First-principles data

[VASP (PBEsol with hybrid band edges)] CuScO2 grown in a hydrogen ambient (10^0 bar, 450 °C, anion share 0.3, Cu share 1) with Mg at a doping level of 10^17.8 cm⁻³ and given a post-growth anneal at 450 °C (remark: hydrogen from H2 or its compound with the anion, whichever gives it the lower chemical potential): common logarithm of the number of holes per cubic centimeter = 17.16, log₁₀(compensating charge density/cm⁻³) = 16.28, μ − μ_sat = -0.224 eV
[BEEF-vdW] tetragonal LaIr2B2C (I4/mmm), compare: mixture: E_f (BEEF-vdW) = -0.564 eV/atom, standard deviation σ_BEEF of the formation energy E_f = 0.079 eV/atom, ensemble error estimate for the energy with respect to the mixture of competing phases = 25 meV/atom, fraction of ensemble samples in which its formation from the competing phases is energetically favourable = 3 %
[HSE (33% exact exchange) with charged-cell correction] Be-doped GaP (10^17.25 cm⁻³) grown at 850 °C with an anion share of 0.2: acceptor transition level relative to the VBM = 0.0392 eV
[r²SCAN+rVV10] orthorhombic Ce2ReN3 (Immm): total magnetic moment per atom = 0.00 μ_B/atom
[r²SCAN+rVV10] orthorhombic PbSnF8 (Cmmm): mean atomic volume = 13.4 Å³ per atom
[r2SCAN meta-GGA] tetragonal CsLi2F3 (P4/mmm): energy gain upon hole self-trapping = 1.52 eV, STH level depth = 4.58 eV
[r2SCAN meta-GGA] monoclinic K2NaLu3O6 (C2/m): hydrogenic donor ionization energy E_D = 33.70 meV, donor Bohr radius = 13.3 Å, static permittivity ε_s in the screened Coulomb potential of a point charge = 15.9
[DD-r²SCANH] orthorhombic K2NaAlP2 (Ibam): excess of the smallest direct bandgap over the fundamental bandgap at the DD-r2SCANH level = 0.29 eV
[r2SCAN meta-GGA] Hf2Ga3Bi (Cmcm): ρ = 10.92 g/cm³, energy relative to the most stable decomposition products = 66 meV/atom, atomization energy per atom = 4.32 eV/atom, DOS at the Fermi level = 0.28 per eV per atom
[our DFT code (r²SCAN)] CF3 bound to the (111) surface of silicon: ionization energy I = 6.38 eV, χ = 5.62 eV
[rev-vdW-DF2] monoclinic SnGeS2 (P2/m): E_f = -0.41 eV/atom
[r2SCAN meta-GGA] cotunnite-type CaH2 (Pnma): mean atomic volume = 11.8 Å³ per atom [experimental value: volume = 12.23 Å³/atom (293 K, diffraction)]
[r²SCAN+rVV10] orthorhombic Rb2Zn3O4 (Ibam), (001) surface plane, another cut (remark: may be polar): surface energy σ = 1.71 J/m2
[r2SCAN meta-GGA] orthorhombic YTh3Ni8 (Fmmm): E_f = -0.36 eV/atom
[r²SCAN+rVV10] tetragonal Li2HfZrSb2 (P-4m2), (001) surface plane: work function = 3.38 eV
[a fit to the RPA's screening (on r²SCAN's bands)] tetragonal Tl2Zn3S4 (P-4m2): screening wave vector = 1.24 Å⁻¹
[r2SCAN meta-GGA] rhombohedral Mg3Ti3CdC2 (R3m): total magnetic moment per atom = 0.00 μ_B/atom
[our DFT code (PBE, five facets)] L1_2-ordered Al3Sc with Sc richness of 0.8: fractional area of exposed {100} planes = 38.3 %, dominant-facet area fraction = 53.3 %, average electronic work function (EWF) = 4.02 eV, average of the surface stress = 1.29 N/m
[DFT (PBE)] tetragonal La2ThN3 (I4/mmm): mean atomic volume = 18.2 Å³ per atom
[VASP (PBEsol)] ZnTe:P,S ([P] = 10^17.5 cm⁻³, [S] = 10^17.5 cm⁻³) grown at 700 °C with anion share 0.5: common logarithm of the number of holes per cubic centimeter = 18.02, acceptor transition level relative to the VBM = 0.0447 eV, μ − μ_sat = -0.542 eV
[r2SCAN meta-GGA] cubic CuTcO4 (P-43m): E_f = -1.25 eV/atom
[r2SCAN meta-GGA] Cs4Li3F7 (C2): optical dielectric constant calculated with r2SCAN = 2.14
[r²SCAN+rVV10] orthorhombic BaAu2SnS4 (I222): ρ = 6.23 g/cm³, energy relative to the most stable decomposition products = 24 meV/atom, atomization energy per atom = 4.07 eV/atom [experimental value: BaAu2SnS4 (C2221): density = 6.418 g/cm³ (X-ray density)]
[DD-r²SCANH with spin-orbit coupling] beta-Li3TaO4 (C2/c): calculated VBM–CBM gap = 7.58 eV [experimental value: smallest direct gap = 4.85 eV (diffuse reflectance)]